At the SCAN0 level, tetragonal BaO2 (I4/mmm) (+1.5% uniaxial strain along [110]) shows a theoretical bandgap of 4.77 eV.
At the CAM-B3LYP level, TiHf4S6Se4 (P3m1, trigonal) (uniaxial [1-100] strain of +1%) shows a theoretical bandgap of 3.43 eV.
At the r²SCAN+rVV10 level, Pb2Sn2Se2STe (Cm) shows a theoretical bandgap of 0.23 eV.
At the GGA-PBEsol level, CuPdSrGe2 (I-4m2, tetragonal) (under 8 GPa) shows a theoretical bandgap of 0.00 eV.
At the PBEsol+D3(BJ) level, Cu5Ag (P-62m, hexagonal) (same cell size and shape as AgZn5) shows a theoretical bandgap of 0.00 eV.
When SnZnAgCuS4 (I-4) is measured, the band gap is 1.57 eV (film, reflectance). According to HISS, kesterite SnZnAgCuS4 has a theoretical bandgap of 2.09 eV.
According to HSEsol, SnCu2SiO6 (Pmm2, orthorhombic) (remark: not the ground state) has a theoretical bandgap of 2.50 eV.
At the r²SCAN level, GeSi7 (Cm, monoclinic) shows a theoretical bandgap of 0.75 eV.
According to HSE06, TiAgNaF6 (P312, trigonal) has a theoretical bandgap of 4.73 eV.
At the HSE06 level, RhV8 (I4/mmm, tetragonal) (uniaxial [001] strain of +1.2%) shows a theoretical bandgap of 0.00 eV.
At the r²SCAN level, Cu4Hg4As3P (I4mm, tetragonal) shows a theoretical bandgap of 0.00 eV.
At the r²SCAN level, Zn2AuGe (P63/mmc, hexagonal) shows a theoretical bandgap of 0.00 eV.